formula  space group  system  theory  remark  result  observed
Pt3GaO8  R-3m  Hg substituting for Ga, 1 in 4  r2SCAN+rVV10  -  DOS near EF (about ±0.4 eV) 0.555 states/eV per atom  -
ScPt2Ag  I4/mmm, no. 139  Vac_Pt^× center, supercell of 32 atoms  PBEsol  -  DOS near EF (about ±0.4 eV) 0.386 states/eV per atom  -
Mn8Si  I4/mmm, no. 139  Vac_Mn^× center (next to 10 Mn and 2 Si), supercell of 27 atoms  PBEsol  doubtful  DOS near EF (about ±0.4 eV) 1.260 states/eV per atom; spin polarisation near the Fermi level 3.32 %; net spin magnetisation per cell 0.994 μB; maximum local spin moment 1.091 μB  -
LiLa2ReO6  P21/c, no. 14  Li_La^× center, supercell of 40 atoms  PBEsol  -  DOS near EF (about ±0.4 eV) 0.408 states/eV per atom; spin polarisation near the Fermi level 65.27 %; net spin magnetisation per cell 5.999 μB; maximum local spin moment 0.793 μB  -
Ba2AgAu4Sb3  C222, no. 21  -  HSE06  -  DOS near EF (about ±0.4 eV) 0.241 states/eV per atom  -
Ge3BiGaTe6  Cm  -  HSE06  -  DOS near EF (about ±0.4 eV) 0.262 states/eV per atom  -
Mo3VS3Te5  P1, no. 1  W_Mo center (site 1 of 3), substitution level 1/6  LDA  -  DOS near EF (about ±0.4 eV) 0.352 states/eV per atom  -
Ba5Zn4Cd2  Amm2, no. 38  -  HSEsol+SOC  -  DOS near EF (about ±0.4 eV) 0.723 states/eV per atom  -
NbMo2SSe5  -  Nb_Mo^× center (next to 6 Se) in a sheet, supercell of 27 atoms  rev-vdW-DF2  -  DOS near EF (about ±0.4 eV) 0.403 states/eV per atom  -
Sc4Hf3TaN8  R-3m, no. 166  -  HSE06  -  DOS near EF (about ±0.4 eV) 0.206 states/eV per atom  -
WHfTe2S2  Cm  -  HSE06  -  DOS near EF (about ±0.4 eV) 0.376 states/eV per atom  -
RuO2  P42/mnm  Mo substituting for Ru, 1 in 8  HSE06  -  DOS near EF (about ±0.4 eV) 0.256 states/eV per atom  -
ScNi6Si6  P6/mmm, no. 191  Pt_Ni center, 16.7% Pt-doped  rSCAN  -  DOS near EF (about ±0.4 eV) 0.428 states/eV per atom  -
Pt8PdCu2  P-1, no. 2  -  HSE06  -  DOS near EF (about ±0.4 eV) 0.753 states/eV per atom  -
Mg2Hf2ZnCd3  Fmmm, no. 69  -  HSE06  -  DOS near EF (about ±0.4 eV) 0.320 states/eV per atom  -
Pd3S  Cmcm, no. 63  Br_S center, substitution level 1/8  BEEF-vdW  -  DOS near EF (about ±0.4 eV) 0.555 states/eV per atom  -
CoPd3  P4/mmm, no. 123  -  PBEsol  -  DOS near EF (about ±0.4 eV) 1.159 states/eV per atom; spin polarisation near the Fermi level -41.39 %; maximum local spin moment 2.059 μB  CoPd3 (alloy, Fm-3m): ordered moment = 2 μB (for Co, neutron diffuse scattering)
Pt10GeSi4  P-1, no. 2  As_Si center (site 2 of 2), substitution level 1/8  PBEsol  -  DOS near EF (about ±0.4 eV) 0.253 states/eV per atom  -
Y2AuIn8  Cmmm, no. 65  -  r2SCAN  -  DOS near EF (about ±0.4 eV) 0.389 states/eV per atom  -
monoclinic Nb6C5  -  Ag_Nb center (site 2 of 2), substitution level 1/18  PBEsol  -  DOS near EF (about ±0.4 eV) 0.316 states/eV per atom  -
Zr2Pt4S6AsSe5  P3m1, no. 156  middle pair  rVV10  -  DOS near EF (about ±0.4 eV) 0.257 states/eV per atom  -
Nb2Se3Te  P-6m2  Cl substituting for Te, 1 in 6  EV93  -  DOS near EF (about ±0.4 eV) 0.742 states/eV per atom  -
LaScCu4  P6/mmm, no. 191  -  r2SCAN  -  DOS near EF (about ±0.4 eV) 0.658 states/eV per atom  -
Sc3Ge4  Cmcm, no. 63  -  r2SCAN  -  DOS near EF (about ±0.4 eV) 0.333 states/eV per atom  -